Crystal  Symmetry  Theory  Remark  Result  measured
Na$_2$Li$_2$B$_2$O$_5$  Cmcm, orthorhombic  r²SCAN  -  lattice thermal conductivity κ$_a$ at room temperature from r2SCAN BTE calculations 4.18 W/m-K; κ$_L$ along b at room temperature (r2SCAN, phonon BTE) 2.18 W/m-K; κ$_L$,c(300 K) from DFT (r2SCAN) + phonon BTE 2.18 W/m-K; mean free path above which phonons carry half of the heat at room temperature (Boltzmann transport, r²SCAN) 3.2 nm; average lattice thermal conductivity κ$_L$ at room temperature without isotope scattering (Boltzmann transport equation, r2SCAN) 2.91 W/m-K; four-phonon contribution to the total scattering rate of heat-carrying phonons at room temperature (BTE, r2SCAN) 29.0 %  -
BaMg$_5$As$_4$  P$\bar{3}$m1, trigonal  r²SCAN  -  lattice thermal conductivity κ$_a$ at room temperature from r2SCAN BTE calculations 1.45 W/m-K; κ$_L$ along b at room temperature (r2SCAN, phonon BTE) 1.45 W/m-K; κ$_L$,c(300 K) from DFT (r2SCAN) + phonon BTE 1.36 W/m-K; mean free path above which phonons carry half of the heat at room temperature (Boltzmann transport, r²SCAN) 6.3 nm; average lattice thermal conductivity κ$_L$ at room temperature without isotope scattering (Boltzmann transport equation, r2SCAN) 1.44 W/m-K; four-phonon contribution to the total scattering rate of heat-carrying phonons at room temperature (BTE, r2SCAN) 17.7 %  -
MgAl$_2$SiAs$_4$  Pmc2$_1$, orthorhombic  r²SCAN  -  lattice thermal conductivity κ$_a$ at room temperature from r2SCAN BTE calculations 24.57 W/m-K; κ$_L$ along b at room temperature (r2SCAN, phonon BTE) 24.15 W/m-K; κ$_L$,c(300 K) from DFT (r2SCAN) + phonon BTE 23.78 W/m-K; mean free path above which phonons carry half of the heat at room temperature (Boltzmann transport, r²SCAN) 383.0 nm; average lattice thermal conductivity κ$_L$ at room temperature without isotope scattering (Boltzmann transport equation, r2SCAN) 24.39 W/m-K; four-phonon contribution to the total scattering rate of heat-carrying phonons at room temperature (BTE, r2SCAN) 9.7 %  -
Cu$_2$ZnGeTeS$_3$  Cm, monoclinic  r²SCAN  -  lattice thermal conductivity κ$_a$ at room temperature from r2SCAN BTE calculations 7.29 W/m-K; κ$_L$ along b at room temperature (r2SCAN, phonon BTE) 5.82 W/m-K; κ$_L$,c(300 K) from DFT (r2SCAN) + phonon BTE 6.60 W/m-K; mean free path above which phonons carry half of the heat at room temperature (Boltzmann transport, r²SCAN) 132.4 nm; average lattice thermal conductivity κ$_L$ at room temperature without isotope scattering (Boltzmann transport equation, r2SCAN) 6.58 W/m-K; four-phonon contribution to the total scattering rate of heat-carrying phonons at room temperature (BTE, r2SCAN) 13.0 %  -
Hg4K3RbSb4Te10Se2  Pm  r²SCAN  -  lattice thermal conductivity κ$_a$ at room temperature from r2SCAN BTE calculations 0.23 W/m-K; κ$_L$ along b at room temperature (r2SCAN, phonon BTE) 0.30 W/m-K; κ$_L$,c(300 K) from DFT (r2SCAN) + phonon BTE 0.29 W/m-K; mean free path above which phonons carry half of the heat at room temperature (Boltzmann transport, r²SCAN) 21.1 nm; average lattice thermal conductivity κ$_L$ at room temperature without isotope scattering (Boltzmann transport equation, r2SCAN) 0.27 W/m-K; four-phonon contribution to the total scattering rate of heat-carrying phonons at room temperature (BTE, r2SCAN) 17.0 %  -
HfSnO$_4$  P2/c, monoclinic  r²SCAN  -  lattice thermal conductivity κ$_a$ at room temperature from r2SCAN BTE calculations 16.69 W/m-K; κ$_L$ along b at room temperature (r2SCAN, phonon BTE) 12.52 W/m-K; κ$_L$,c(300 K) from DFT (r2SCAN) + phonon BTE 18.45 W/m-K; mean free path above which phonons carry half of the heat at room temperature (Boltzmann transport, r²SCAN) 77.2 nm; average lattice thermal conductivity κ$_L$ at room temperature without isotope scattering (Boltzmann transport equation, r2SCAN) 16.07 W/m-K; four-phonon contribution to the total scattering rate of heat-carrying phonons at room temperature (BTE, r2SCAN) 2.7 %  -
LiAg3Si2O6  C2/m  r²SCAN+rVV10  -  lattice thermal conductivity κ$_a$ at room temperature from r2SCAN BTE calculations 25.73 W/m-K; κ$_L$ along b at room temperature (r2SCAN, phonon BTE) 23.76 W/m-K; κ$_L$,c(300 K) from DFT (r2SCAN) + phonon BTE 39.50 W/m-K; mean free path above which phonons carry half of the heat at room temperature (Boltzmann transport, r²SCAN) 73.9 nm; average lattice thermal conductivity κ$_L$ at room temperature without isotope scattering (Boltzmann transport equation, r2SCAN) 30.39 W/m-K; four-phonon contribution to the total scattering rate of heat-carrying phonons at room temperature (BTE, r2SCAN) 8.8 %  -
ScSb3Te6  R-3m  r²SCAN+rVV10  -  lattice thermal conductivity κ$_a$ at room temperature from r2SCAN BTE calculations 1.89 W/m-K; κ$_L$ along b at room temperature (r2SCAN, phonon BTE) 1.89 W/m-K; κ$_L$,c(300 K) from DFT (r2SCAN) + phonon BTE 0.63 W/m-K; mean free path above which phonons carry half of the heat at room temperature (Boltzmann transport, r²SCAN) 33.8 nm; average lattice thermal conductivity κ$_L$ at room temperature without isotope scattering (Boltzmann transport equation, r2SCAN) 1.48 W/m-K; four-phonon contribution to the total scattering rate of heat-carrying phonons at room temperature (BTE, r2SCAN) 7.2 %  -
InAl$_3$Sb$_4$  P$\bar{4}$3m, cubic  r²SCAN+rVV10  -  lattice thermal conductivity κ$_a$ at room temperature from r2SCAN BTE calculations 20.96 W/m-K; κ$_L$ along b at room temperature (r2SCAN, phonon BTE) 20.96 W/m-K; κ$_L$,c(300 K) from DFT (r2SCAN) + phonon BTE 20.96 W/m-K; mean free path above which phonons carry half of the heat at room temperature (Boltzmann transport, r²SCAN) 299.5 nm; average lattice thermal conductivity κ$_L$ at room temperature without isotope scattering (Boltzmann transport equation, r2SCAN) 21.22 W/m-K; four-phonon contribution to the total scattering rate of heat-carrying phonons at room temperature (BTE, r2SCAN) 15.7 %  -
Cs4Si4Te3Se7  Cc  r²SCAN+rVV10  -  lattice thermal conductivity κ$_a$ at room temperature from r2SCAN BTE calculations 0.26 W/m-K; κ$_L$ along b at room temperature (r2SCAN, phonon BTE) 0.23 W/m-K; κ$_L$,c(300 K) from DFT (r2SCAN) + phonon BTE 0.26 W/m-K; mean free path above which phonons carry half of the heat at room temperature (Boltzmann transport, r²SCAN) 11.5 nm; average lattice thermal conductivity κ$_L$ at room temperature without isotope scattering (Boltzmann transport equation, r2SCAN) 0.24 W/m-K; four-phonon contribution to the total scattering rate of heat-carrying phonons at room temperature (BTE, r2SCAN) 16.3 %  -
LiMoO$_2$  P$\bar{1}$, triclinic  r²SCAN  -  lattice thermal conductivity κ$_a$ at room temperature from r2SCAN BTE calculations 6.98 W/m-K; κ$_L$ along b at room temperature (r2SCAN, phonon BTE) 6.25 W/m-K; κ$_L$,c(300 K) from DFT (r2SCAN) + phonon BTE 3.16 W/m-K; mean free path above which phonons carry half of the heat at room temperature (Boltzmann transport, r²SCAN) 21.9 nm; average lattice thermal conductivity κ$_L$ at room temperature without isotope scattering (Boltzmann transport equation, r2SCAN) 5.26 W/m-K; four-phonon contribution to the total scattering rate of heat-carrying phonons at room temperature (BTE, r2SCAN) 22.0 %  -
HgGaAlSiAs$_4$  Pc, monoclinic  r²SCAN+rVV10  -  lattice thermal conductivity κ$_a$ at room temperature from r2SCAN BTE calculations 6.39 W/m-K; κ$_L$ along b at room temperature (r2SCAN, phonon BTE) 5.07 W/m-K; κ$_L$,c(300 K) from DFT (r2SCAN) + phonon BTE 4.58 W/m-K; mean free path above which phonons carry half of the heat at room temperature (Boltzmann transport, r²SCAN) 332.2 nm; average lattice thermal conductivity κ$_L$ at room temperature without isotope scattering (Boltzmann transport equation, r2SCAN) 5.38 W/m-K; four-phonon contribution to the total scattering rate of heat-carrying phonons at room temperature (BTE, r2SCAN) 16.5 %  -
K$_2$NaTlZn$_6$O$_8$  P1, triclinic  r²SCAN  -  lattice thermal conductivity κ$_a$ at room temperature from r2SCAN BTE calculations 0.80 W/m-K; κ$_L$ along b at room temperature (r2SCAN, phonon BTE) 0.80 W/m-K; κ$_L$,c(300 K) from DFT (r2SCAN) + phonon BTE 1.19 W/m-K; mean free path above which phonons carry half of the heat at room temperature (Boltzmann transport, r²SCAN) 1.9 nm; average lattice thermal conductivity κ$_L$ at room temperature without isotope scattering (Boltzmann transport equation, r2SCAN) 0.90 W/m-K; four-phonon contribution to the total scattering rate of heat-carrying phonons at room temperature (BTE, r2SCAN) 21.0 %  -
Al$_2$WSiON$_4$  P6$_3$mc, hexagonal  r²SCAN+rVV10  -  lattice thermal conductivity κ$_a$ at room temperature from r2SCAN BTE calculations 191.65 W/m-K; κ$_L$ along b at room temperature (r2SCAN, phonon BTE) 191.65 W/m-K; κ$_L$,c(300 K) from DFT (r2SCAN) + phonon BTE 9.54 W/m-K; mean free path above which phonons carry half of the heat at room temperature (Boltzmann transport, r²SCAN) 148.9 nm; average lattice thermal conductivity κ$_L$ at room temperature without isotope scattering (Boltzmann transport equation, r2SCAN) 135.84 W/m-K; four-phonon contribution to the total scattering rate of heat-carrying phonons at room temperature (BTE, r2SCAN) 1.8 %  -
CsHgSbTe$_3$  Pmn2$_1$, orthorhombic  r²SCAN  -  lattice thermal conductivity κ$_a$ at room temperature from r2SCAN BTE calculations 0.24 W/m-K; κ$_L$ along b at room temperature (r2SCAN, phonon BTE) 0.23 W/m-K; κ$_L$,c(300 K) from DFT (r2SCAN) + phonon BTE 0.27 W/m-K; mean free path above which phonons carry half of the heat at room temperature (Boltzmann transport, r²SCAN) 20.2 nm; average lattice thermal conductivity κ$_L$ at room temperature without isotope scattering (Boltzmann transport equation, r2SCAN) 0.25 W/m-K; four-phonon contribution to the total scattering rate of heat-carrying phonons at room temperature (BTE, r2SCAN) 16.0 %  -
Ba9Cd4Sb8Te  Imm2  r²SCAN+rVV10  -  lattice thermal conductivity κ$_a$ at room temperature from r2SCAN BTE calculations 1.23 W/m-K; κ$_L$ along b at room temperature (r2SCAN, phonon BTE) 0.62 W/m-K; κ$_L$,c(300 K) from DFT (r2SCAN) + phonon BTE 0.81 W/m-K; mean free path above which phonons carry half of the heat at room temperature (Boltzmann transport, r²SCAN) 16.9 nm; average lattice thermal conductivity κ$_L$ at room temperature without isotope scattering (Boltzmann transport equation, r2SCAN) 0.89 W/m-K; four-phonon contribution to the total scattering rate of heat-carrying phonons at room temperature (BTE, r2SCAN) 7.8 %  -
Mg$_2$HgCdSe$_4$  I$\bar{4}$2m, tetragonal  r²SCAN+rVV10  -  lattice thermal conductivity κ$_a$ at room temperature from r2SCAN BTE calculations 2.21 W/m-K; κ$_L$ along b at room temperature (r2SCAN, phonon BTE) 2.21 W/m-K; κ$_L$,c(300 K) from DFT (r2SCAN) + phonon BTE 1.28 W/m-K; mean free path above which phonons carry half of the heat at room temperature (Boltzmann transport, r²SCAN) 14.8 nm; average lattice thermal conductivity κ$_L$ at room temperature without isotope scattering (Boltzmann transport equation, r2SCAN) 1.93 W/m-K; four-phonon contribution to the total scattering rate of heat-carrying phonons at room temperature (BTE, r2SCAN) 27.1 %  -
NiAs-type MgS  P63/mmc  r²SCAN+rVV10  -  lattice thermal conductivity κ$_a$ at room temperature from r2SCAN BTE calculations 9.78 W/m-K; κ$_L$ along b at room temperature (r2SCAN, phonon BTE) 9.78 W/m-K; κ$_L$,c(300 K) from DFT (r2SCAN) + phonon BTE 11.33 W/m-K; mean free path above which phonons carry half of the heat at room temperature (Boltzmann transport, r²SCAN) 14.5 nm; average lattice thermal conductivity κ$_L$ at room temperature without isotope scattering (Boltzmann transport equation, r2SCAN) 10.83 W/m-K; four-phonon contribution to the total scattering rate of heat-carrying phonons at room temperature (BTE, r2SCAN) 14.5 %  -
Mg$_2$Mn(CN$_2$)$_3$  C2/m, monoclinic  r²SCAN  without scattering by spins  lattice thermal conductivity κ$_a$ at room temperature from r2SCAN BTE calculations 8.89 W/m-K; κ$_L$ along b at room temperature (r2SCAN, phonon BTE) 8.39 W/m-K; κ$_L$,c(300 K) from DFT (r2SCAN) + phonon BTE 16.37 W/m-K; average lattice thermal conductivity κ$_L$ at room temperature without isotope scattering (Boltzmann transport equation, r2SCAN) 11.57 W/m-K; LTC in the direction of easiest heat flow at room temperature from the phonon Boltzmann equation at the r2SCAN level 17.23 W/m-K  -
La$_3$BiO$_7$  Cmcm, orthorhombic  r²SCAN  -  lattice thermal conductivity κ$_a$ at room temperature from r2SCAN BTE calculations 2.43 W/m-K; κ$_L$ along b at room temperature (r2SCAN, phonon BTE) 3.05 W/m-K; κ$_L$,c(300 K) from DFT (r2SCAN) + phonon BTE 4.10 W/m-K; mean free path above which phonons carry half of the heat at room temperature (Boltzmann transport, r²SCAN) 37.7 nm; average lattice thermal conductivity κ$_L$ at room temperature without isotope scattering (Boltzmann transport equation, r2SCAN) 3.20 W/m-K; four-phonon contribution to the total scattering rate of heat-carrying phonons at room temperature (BTE, r2SCAN) 16.6 %  -
Cu2HgSiTe4  Pmn21  r²SCAN  -  lattice thermal conductivity κ$_a$ at room temperature from r2SCAN BTE calculations 2.46 W/m-K; κ$_L$ along b at room temperature (r2SCAN, phonon BTE) 1.77 W/m-K; κ$_L$,c(300 K) from DFT (r2SCAN) + phonon BTE 2.27 W/m-K; mean free path above which phonons carry half of the heat at room temperature (Boltzmann transport, r²SCAN) 139.2 nm; average lattice thermal conductivity κ$_L$ at room temperature without isotope scattering (Boltzmann transport equation, r2SCAN) 2.20 W/m-K; four-phonon contribution to the total scattering rate of heat-carrying phonons at room temperature (BTE, r2SCAN) 17.4 %  -
NaBiTeSe  F$\bar{4}$3m, cubic  r²SCAN+rVV10  -  lattice thermal conductivity κ$_a$ at room temperature from r2SCAN BTE calculations 1.09 W/m-K; κ$_L$ along b at room temperature (r2SCAN, phonon BTE) 1.09 W/m-K; κ$_L$,c(300 K) from DFT (r2SCAN) + phonon BTE 1.09 W/m-K; mean free path above which phonons carry half of the heat at room temperature (Boltzmann transport, r²SCAN) 19.4 nm; average lattice thermal conductivity κ$_L$ at room temperature without isotope scattering (Boltzmann transport equation, r2SCAN) 1.10 W/m-K; four-phonon contribution to the total scattering rate of heat-carrying phonons at room temperature (BTE, r2SCAN) 8.0 %  -
Be$_3$SeS$_2$  Cc, monoclinic  r²SCAN  -  lattice thermal conductivity κ$_a$ at room temperature from r2SCAN BTE calculations 55.26 W/m-K; κ$_L$ along b at room temperature (r2SCAN, phonon BTE) 49.75 W/m-K; κ$_L$,c(300 K) from DFT (r2SCAN) + phonon BTE 56.81 W/m-K; mean free path above which phonons carry half of the heat at room temperature (Boltzmann transport, r²SCAN) 311.6 nm; average lattice thermal conductivity κ$_L$ at room temperature without isotope scattering (Boltzmann transport equation, r2SCAN) 62.50 W/m-K; four-phonon contribution to the total scattering rate of heat-carrying phonons at room temperature (BTE, r2SCAN) 3.1 %  -
chalcopyrite CuBSe$_2$  I$\bar{4}$2d, tetragonal  r²SCAN  -  lattice thermal conductivity κ$_a$ at room temperature from r2SCAN BTE calculations 6.92 W/m-K; κ$_L$ along b at room temperature (r2SCAN, phonon BTE) 6.92 W/m-K; κ$_L$,c(300 K) from DFT (r2SCAN) + phonon BTE 7.93 W/m-K; mean free path above which phonons carry half of the heat at room temperature (Boltzmann transport, r²SCAN) 100.3 nm; average lattice thermal conductivity κ$_L$ at room temperature without isotope scattering (Boltzmann transport equation, r2SCAN) 7.52 W/m-K; four-phonon contribution to the total scattering rate of heat-carrying phonons at room temperature (BTE, r2SCAN) 6.5 %  -
aluminum antimonide  F$\bar{4}$3m, cubic  r²SCAN+rVV10  -  lattice thermal conductivity κ$_a$ at room temperature from r2SCAN BTE calculations 56.30 W/m-K; κ$_L$ along b at room temperature (r2SCAN, phonon BTE) 56.30 W/m-K; κ$_L$,c(300 K) from DFT (r2SCAN) + phonon BTE 56.30 W/m-K; mean free path above which phonons carry half of the heat at room temperature (Boltzmann transport, r²SCAN) 322.8 nm; average lattice thermal conductivity κ$_L$ at room temperature without isotope scattering (Boltzmann transport equation, r2SCAN) 58.70 W/m-K; four-phonon contribution to the total scattering rate of heat-carrying phonons at room temperature (BTE, r2SCAN) 21.0 %  thermal conductivity 57 W/(m K) (300 K, handbook value), thermal conductivity 0.56 W/(cm K) (zincblende, 300 K)
CdBeO$_2$  I$\bar{4}$2d, tetragonal  r²SCAN  -  lattice thermal conductivity κ$_a$ at room temperature from r2SCAN BTE calculations 8.99 W/m-K; κ$_L$ along b at room temperature (r2SCAN, phonon BTE) 8.99 W/m-K; κ$_L$,c(300 K) from DFT (r2SCAN) + phonon BTE 8.19 W/m-K; mean free path above which phonons carry half of the heat at room temperature (Boltzmann transport, r²SCAN) 68.4 nm; average lattice thermal conductivity κ$_L$ at room temperature without isotope scattering (Boltzmann transport equation, r2SCAN) 8.93 W/m-K; four-phonon contribution to the total scattering rate of heat-carrying phonons at room temperature (BTE, r2SCAN) 7.8 %  -
Ga$_2$SbP  I$\bar{4}$2d, tetragonal  r²SCAN  -  lattice thermal conductivity κ$_a$ at room temperature from r2SCAN BTE calculations 28.50 W/m-K; κ$_L$ along b at room temperature (r2SCAN, phonon BTE) 28.50 W/m-K; κ$_L$,c(300 K) from DFT (r2SCAN) + phonon BTE 25.46 W/m-K; mean free path above which phonons carry half of the heat at room temperature (Boltzmann transport, r²SCAN) 295.4 nm; average lattice thermal conductivity κ$_L$ at room temperature without isotope scattering (Boltzmann transport equation, r2SCAN) 28.59 W/m-K; four-phonon contribution to the total scattering rate of heat-carrying phonons at room temperature (BTE, r2SCAN) 13.5 %  -
BiScSe$_3$  P2$_1$/m, monoclinic  r²SCAN+rVV10  -  lattice thermal conductivity κ$_a$ at room temperature from r2SCAN BTE calculations 1.54 W/m-K; κ$_L$ along b at room temperature (r2SCAN, phonon BTE) 2.86 W/m-K; κ$_L$,c(300 K) from DFT (r2SCAN) + phonon BTE 1.35 W/m-K; mean free path above which phonons carry half of the heat at room temperature (Boltzmann transport, r²SCAN) 37.2 nm; average lattice thermal conductivity κ$_L$ at room temperature without isotope scattering (Boltzmann transport equation, r2SCAN) 1.98 W/m-K; four-phonon contribution to the total scattering rate of heat-carrying phonons at room temperature (BTE, r2SCAN) 8.7 %  -
W2SeS3  P-6m2  r²SCAN+D4  -  lattice thermal conductivity κ$_a$ at room temperature from r2SCAN BTE calculations 150.36 W/m-K; κ$_L$ along b at room temperature (r2SCAN, phonon BTE) 150.36 W/m-K; κ$_L$,c(300 K) from DFT (r2SCAN) + phonon BTE 1.13 W/m-K; four-phonon contribution to the total scattering rate of heat-carrying phonons at room temperature (BTE, r2SCAN) 4.0 %; mean free path above which phonons carry half of the heat at room temperature (Boltzmann transport, r²SCAN) 321.3 nm; average lattice thermal conductivity κ$_L$ at room temperature without isotope scattering (Boltzmann transport equation, r2SCAN) 129.98 W/m-K  -
Mg$_3$CdS$_4$  P$\bar{4}$3m, cubic  r²SCAN  -  lattice thermal conductivity κ$_a$ at room temperature from r2SCAN BTE calculations 12.69 W/m-K; κ$_L$ along b at room temperature (r2SCAN, phonon BTE) 12.69 W/m-K; κ$_L$,c(300 K) from DFT (r2SCAN) + phonon BTE 12.69 W/m-K; mean free path above which phonons carry half of the heat at room temperature (Boltzmann transport, r²SCAN) 87.6 nm; average lattice thermal conductivity κ$_L$ at room temperature without isotope scattering (Boltzmann transport equation, r2SCAN) 13.12 W/m-K; four-phonon contribution to the total scattering rate of heat-carrying phonons at room temperature (BTE, r2SCAN) 11.7 %  -
half-Heusler titanium nickel tin  F$\bar{4}$3m, cubic  r²SCAN  -  lattice thermal conductivity κ$_a$ at room temperature from r2SCAN BTE calculations 17.69 W/m-K; κ$_L$ along b at room temperature (r2SCAN, phonon BTE) 17.69 W/m-K; κ$_L$,c(300 K) from DFT (r2SCAN) + phonon BTE 17.69 W/m-K; mean free path above which phonons carry half of the heat at room temperature (Boltzmann transport, r²SCAN) 103.0 nm; average lattice thermal conductivity κ$_L$ at room temperature without isotope scattering (Boltzmann transport equation, r2SCAN) 18.70 W/m-K; four-phonon contribution to the total scattering rate of heat-carrying phonons at room temperature (BTE, r2SCAN) 3.2 %  thermal conductivity 9 W/(m K) (half-Heusler, 298 K, approximate value, without excess Ni), thermal conductivity 9 W/(m K) (half-Heusler, 298 K, total, approximate)
alpha-tin selenide  Pnma, orthorhombic  r²SCAN+rVV10  -  lattice thermal conductivity κ$_a$ at room temperature from r2SCAN BTE calculations 0.94 W/m-K; κ$_L$ along b at room temperature (r2SCAN, phonon BTE) 2.88 W/m-K; κ$_L$,c(300 K) from DFT (r2SCAN) + phonon BTE 1.43 W/m-K; mean free path above which phonons carry half of the heat at room temperature (Boltzmann transport, r²SCAN) 13.3 nm; average lattice thermal conductivity κ$_L$ at room temperature without isotope scattering (Boltzmann transport equation, r2SCAN) 1.79 W/m-K; four-phonon contribution to the total scattering rate of heat-carrying phonons at room temperature (BTE, r2SCAN) 16.0 %  thermal conductivity 1 W/(m K) (polycrystal, 300 K, total), thermal conductivity 1.9 W/(m K) (single crystal, along c, 300 K, total)